[PET-OMat-S (machine-learned potential)] CuAu-I ordered InGaAs2 in P-4m2, No. 115, (001)-plane biaxial strain: +0.5%: volume = 26.8 Å³/atom
[LDA] Tl2TeCl6 in Fm-3m, No. 225, (001)-plane biaxial strain: +1.5% (remark: doubtful): hole mass (harmonic mean over directions) = 2.130 m_e
[PBEsol] ScAlO3 in R32: volume = 10.0 Å³/atom; vs experiment: ScAlO3 (Pnma): volume 9.30 Å³/atom (diffraction)
[PET-OMat-S (machine-learned potential)] TaTiAl2 in I4/mmm: volume = 16.4 Å³/atom
[PBEsol] V2Si3Ge in Amm2, No. 38, fixed W2Si3Ge cell: density of states within about 0.2 eV of the Fermi level = 0.449 states/eV per atom
[PET-MAD-S 1.6 (machine-learned potential)] AlGa3InP5 in R3m, No. 160: volume = 21.4 Å³/atom
[GFN1-xTB (tight binding)] InGaN2 in P3m1, +1% biaxial strain in the (0001) plane: energy relative to the unstrained cell = 1.544 meV/atom, mean in-plane stress, positive in tension = 1.585 GPa
[MACE-MPA-0 (machine-learned potential)] HfMo3N4 in C2/m: bulk modulus = 331 GPa